Computed values

When BiSbN2Cl2 [Cmmm] (at 3 GPa) is calculated with GGA-PBE, the volume is 19.4 Å³/atom. As measured, GaCuO2 (R-3m) has a volume of 11.32 Å³/atom (diffraction). We ran vdW-DF on 2H-GaCuO2 [P63/mmc] and found that its volume is 11.9 Å³/atom.